Computed values

Crystal, Space group, System, Method, Result, expt.
LiAlSnF₈ (lithium aluminum tin fluoride), P1̄, -, r²SCAN, formation energy -3.17 eV per atom, -
Cs₅LiY₆Se₁₂ (cesium lithium yttrium selenide), P321, -, HSE, calculated band gap 2.70 eV, -
(101)-oriented Cu₂Ga₂TeSe₃ surface, C2, -, r²SCAN, surface energy 0.43 J/m², -
Ta₄InC₃ (tantalum indium carbide), P6₃/mmc, -, r²SCAN, volume 13.3 Å³ per atom, -
(101̄0)-oriented wurtzite beryllium telluride surface, -, "atoms: as cut, against: CdTe", r2SCAN+rVV10, semilocal ionisation energy 4.97 eV; semilocal electron affinity 2.45 eV, -
ScPb2, P6222, (10-10) surface, r²SCAN, surface energy 0.55 J/m², -
Al₂TaSbO₈, Imm2, -, HSE, calculated least direct gap 4.30 eV; calculated band gap with spin-orbit coupling 4.30 eV, -
CuMn₂AlO₆ (copper manganese aluminum oxide), C2/c, -, r2SCAN+U, largest atomic moment 3.28 μB; magnetisation 0.00 T; lead of parallel spins over the best other order -9.9 meV per magnetic atom, -
Bi₂CuHf₄S₁₁Cl, P2₁/m, -, GGA-PBEsol, formation energy -1.14 eV per atom, -
BiAl(BO3)2, P-31c, -, r²SCAN, bulk modulus 172 GPa, -
(0001)-oriented HgZr(BO₃)₂ surface, R3̄, -, r²SCAN, surface energy 0.61 J/m², -
WO₃ (tungstic oxide), Pnma, -, HSE, volume 13.8 Å³ per atom, WO3 (P21/c): volume = 13.22 Å³/atom (diffraction)